Simulation summary

K5Cu3Cl9 (space group I4mm) by r²SCAN+rVV10 -> total magnetic moment per atom 0.1 μB per atom
AlHTe (space group No. 148) by r²SCAN -> total magnetic moment per atom 0.0 μB per atom
BeLi6N3 (space group No. 166) by r²SCAN (remark: the magnetic order is undecided) -> largest atomic magnetic moment 0.75 Bohr magnetons, saturation magnetisation μ_0M_s 0.12 T, magnitude of the spin polarisation of the Fermi-level density of states 95 %, E(lowest non-FM order) − E(FM) 0.1 meV per magnetic atom
HgTl2SiTe4 (space group No. 121) by HSE06 -> theoretical smallest direct gap 1.03 eV
WRe2Ni2Os (space group Pmma) by r²SCAN -> mass per unit volume 17.91 g/cc, E_compound − E_competing phases 72 meV atom⁻¹, cohesive energy 6.76 eV/atom, total density of states (TDOS) at E_F 0.53 per eV per atom
BaGaSnBi (space group I4/mmm) by r²SCAN -> mass per unit volume 6.93 g/cc, E_compound − E_competing phases 61 meV atom⁻¹, cohesive energy 3.14 eV/atom, total density of states (TDOS) at E_F 0.41 per eV per atom
BiCsF6 (space group No. 148) by PBE -> total magnetic moment per atom 0.0 μB per atom
Y3BiSe2S4 (space group P21/m) by r²SCAN+D4 -> total magnetic moment per atom 0.0 μB per atom
delta-AlO2H (space group No. 31) by HSE06+D3 -> enthalpy of formation -2.4 eV/atom [experiment: Al2O3(H2O) (boehmite, Cmcm): formation enthalpy = -471 kcal/mol, or -2.55 eV/atom (298 K)]
ThRh2Si2 (space group I4/mmm) by r²SCAN -> total magnetic moment per atom 0.0 μB per atom
TaKSiS5 (space group No. 2) by r²SCAN+rVV10 -> atomic volume 23 Å^3/atom
TcRaI6 (space group No. 166) by r²SCAN+rVV10 -> largest atomic magnetic moment 2.28 Bohr magnetons, saturation magnetisation μ_0M_s 0.00 T, E(lowest non-FM order) − E(FM) -18 meV per magnetic atom
Zr4Au2P3 (space group P-3m1) by the learned potential PET-MAD, at its own relaxed structure and not DFT's -> atomic volume predicted by a machine-learning interatomic potential 19.54 Å^3/atom, energy of formation ΔE_f from a machine-learned interatomic potential -1.160 eV/atom, machine-learning force field (MLFF) energy above rival phases 94 meV atom⁻¹
CsTaN2 (space group I-42d) by r²SCAN+rVV10 -> atomic volume 21 Å^3/atom
ZrMnF6 (space group No. 148) by r²SCAN+U -> largest atomic magnetic moment 4.28 Bohr magnetons, saturation magnetisation μ_0M_s 0.00 T, E(lowest non-FM order) − E(FM) -1 meV per magnetic atom
Sn2InK (space group No. 19) by r²SCAN -> enthalpy of formation -0.3 eV/atom
PdSmSb2 (space group No. 129) by r²SCAN (remark: 4f moments left out) -> total magnetic moment per atom 0.0 μB per atom
WTl3O3F3 (space group No. 4) by r²SCAN+rVV10 -> enthalpy of formation -2.1 eV/atom
Li5BO4 (space group No. 141) by r²SCAN+rVV10 -> mass per unit volume 2.32 g/cc, E_compound − E_competing phases 322 meV atom⁻¹, cohesive energy 4.57 eV/atom
BiO2 (space group No. 15) by r²SCAN+D4 -> atomic volume 14 Å^3/atom [experiment: volume = 13.98 Å³/atom (diffraction)]
Ra2LaPaO6 (space group C2/m) by r²SCAN -> mass per unit volume 8.24 g/cc, E_compound − E_competing phases -81 meV atom⁻¹, cohesive energy 6.54 eV/atom
CoTbO3 (space group No. 62) by PBE -> enthalpy of formation -2.3 eV/atom
MnRb2Br4 (space group No. 139) by r²SCAN+U+rVV10 fit to orders, mean field -> Néel temperature in the mean-field approximation from a fit to the energies of magnetic configurations 106 K
Ni4NaP3 (space group No. 123) by r²SCAN -> atomic volume 13 Å^3/atom